DFT results

HgGeAsBi (R3m); DFT (PBE); lattice constant a 4.343 Å; lattice constant c 23.30 Å; density 7.293 g/cm³; mean distance to the nearest neighbour 2.672 Å
TiAsCl (P3m1, trigonal), (0001)-plane biaxial strain: +3%; hybrid DFT (HSE06); calculated smallest direct gap 1.817 eV
alpha-quartz silicon(IV) oxide (P3121, trigonal), uniaxial strain ∥ [0001]: +2%; GLLB-SC; calculated band gap 9.77 eV [lab value: unstrained SiO2 (quartz, P3121): band gap = 9.0 eV (approximate)]
zirconium disulphide (P-3m1, trigonal), (0001)-plane biaxial strain: -1.5%; PBE+D3(BJ); volume 21.3 Å³ per atom
MnTl2C2O6 (R-3, rhombohedral); PBE+U; formation energy -1.74 eV per atom
HfSSe (P-3m1, trigonal); PET-OMat-S+D3(BJ) (machine-learned potential); shear modulus (Hill average) 28.57 GPa; Young's modulus (Hill average) 69.59 GPa; elastic constant C11 125.7 GPa; elastic constant C12 26.38 GPa; elastic constant C13 12.49 GPa; elastic constant C33 52.52 GPa
ordered In0.5Ga0.5N (P3m1, trigonal); optB88-vdW (remark: doubtful: the gap is so narrow that the bands may be crossed or inverted); calculated band gap 0.14 eV [lab value: In0.5Ga0.5N (alloy, wurtzite, P63mc): band gap = 1.75 eV (film, 295 K, optical absorption)]
InGaSe2 (R3m); PBE+D3(BJ); bulk modulus 29 GPa
O3-type sodium thiochromite, (0001)-plane biaxial strain: -1%; DFT (PBEsol) (remark: without LO-TO splitting); highest zone-center phonon frequency 326 cm⁻¹
WTeO6 (R-3, rhombohedral), (0001)-plane biaxial strain: +2%; PET-OMat-S (machine-learned potential); volume 13.3 Å³ per atom
Ti2Nb2CN3 (Cmmm, orthorhombic); PET-MAD-S 1.6 (machine-learned potential); formation energy -1.42 eV per atom
PtPdGeSi (Pmn21); DFT (r2SCAN) (remark: doubtful: it includes the strain energy of another functional's geometry); formation energy -0.53 eV per atom
AlB2-type TiB2 (P6/mmm); optB88-vdW; density of states within about 0.2 eV of the Fermi level 0.132 states/eV per atom
copper (Fm-3m, cubic); WC (remark: doubtful); longitudinal speed of sound in a polycrystal 5.242 km/s; transverse speed of sound in a polycrystal 2.537 km/s; elastic Debye temperature 378.2 K [lab value: longitudinal speed of sound = 5.01 km/s (approximate), transverse speed of sound = 2.26 km/s (293 K, isotropic solid), Debye temperature = 343 K (fcc)]
lithium fluoride (Fm-3m, cubic), uniaxial strain ∥ [001]: -0.8%; GW (G₀W₀@LDA); calculated band gap 14.10 eV [lab value: unstrained LiF (Fm-3m): band gap = 13.6 eV (direct, at zone centre)]
Ni2FeMn (Pmmm, orthorhombic); PET-OMat-S (machine-learned potential); lowest optical phonon at the zone centre (negative if imaginary) 144.4 cm⁻¹